Computed values

Crystal, Symmetry, System, Method, Remark, Compression modulus [GPa], lab value
Ir₂FeIn, Fm3̄m, lattice parameters set to MgFeIr₂ values, GGA-PBEsol, -, 338, -
RhLiSe₂, P3̄m1, -, GGA-PBEsol, -, 63, -
Al₄Cu₂Fe, I4/mmm, -, MACE-MPA-0 (machine-learned potential), -, 125, -
MgGe2O5, Cmcm, -, MACE-MPA-0 (machine-learned potential), -, 157, -
Ga3Te2Se2, C2/m, -, r²SCAN, -, 45, -
Al₂SnNi₄Y, R3̄m, -, MACE-MPA-0 (machine-learned potential), -, 89, -
carbon diselenide, Cmce, -, rVV10, -, 10, -
In₂Ta₃Hf₃, I4mm, -, MACE-MPA-0 (machine-learned potential), -, 118, -
AlGa₇S₈, P3m1, -, r2SCAN+D3(BJ), -, 36, -
MnCrV₂, P4/mmm, -, HSE06, -, 262, -
SnRhTiLi, F4̄3m, -, LDA, -, 151, -
WRh7, Fm-3m, -, GGA-PBEsol, -, 307, -
ZrInN₂, P4/mmm, lattice parameters set to YZrN₂ values, PET-OMat-S (machine-learned potential), -, 146, -
Sn₂InPd₁₂, I4/m, -, PET-OMAD-S (machine-learned potential), -, 173, -
NiAu₅Ir₄, P4/mmm, -, SevenNet-0 (machine-learned potential), -, 198, -
PtNiRu₄Ta₂, P4/mmm, -, SevenNet-0 (machine-learned potential), -, 266, -
Fe7Pb, I4/mmm, -, PET-OMat-S (machine-learned potential), -, 120, -
HfCa₂S₄, Pbam, -, GGA-PBEsol, -, 63, -
Al₆RuNi₅, Cmmm, -, r²SCAN, -, 183, -
Y2AsSb, P-3m1, -, PET-MAD-S 1.6 (machine-learned potential), -, 66, -
PbGe₃O₈, C2/m, -, GGA-PBEsol, -, 197, -
Zn4MnSe4Te, I-4, on the lattice of Cd4MnSe4Te, r²SCAN, -, 24, -
RhCr₅, P4/mmm, -, r²SCAN, doubtful, 128, -
SnMg₂S₄, Fd3̄m, -, MACE-MPA-0 (machine-learned potential), -, 64, -
PtZn, Pmmn, -, GGA-PBEsol, -, 186, -
KHSe, P21/m, on the lattice of RbHSe, GGA-PBEsol, -, 7, -
Al₄SiC₄, P6₃mc, -, GGA-PBEsol, -, 175, "bulk modulus = 182 GPa (powder, 295 K, energy-dispersive synchrotron X-ray diffraction to 6 GPa)"
LiCaH3, Pm-3m, -, SCAN, -, 51, -
Ga4AlN3As2, Cm, -, PET-OMAD-S (machine-learned potential), -, 117, -
Co5Al3, P3m1, on the lattice of Cu5Al3, GGA-PBEsol, -, 97, -
HfCr4Al3, P4/mmm, -, MACE-MPA-0 (machine-learned potential), -, 104, -
BiNaSTe, R3m, -, GGA-PBEsol, -, 35, -